GGA-PBEsol run on β-tridymite SiO2 in P63/mmc, -1.2% biaxial strain in the (0001) plane (remark: doubtful) finished: hole mass (harmonic mean over directions) = 1.422 m_e
GGA-PBEsol run on SiC in P-6m2, No. 187 finished: volume = 11 Å³/atom; vs lab value: SiC (R3m): volume 10.33 Å³/atom (diffraction)
DFT-LDA run on Hf3SiO8 in Immm, No. 71 finished: hole mass (harmonic mean over directions) = 1.710 m_e
GGA-PBE run on BaSrHfZrO6 in F-43m, No. 216 finished: mean electron mass = 0.50 m_e
MACE-MPA-0+D3(BJ) (machine-learned potential) run on OI-HfO2 finished: volume = 12 Å³/atom; vs lab value: volume 11.04 Å³/atom (diffraction)
PET-MAD-S 1.6 (machine-learned potential) run on GePb3C4 in R3m, No. 160 finished: lowest optical phonon at the zone centre (negative if imaginary) = 26.04 cm⁻¹
DFT-LDA run on FeMnCdPb in P4mm, No. 99, 6 GPa finished: calculated band gap = 0.0 eV
HSE06@PBE run on BaBr2 in P-62m, No. 189, lattice parameters set to BaCl2 values finished: calculated smallest direct gap = 4.626 eV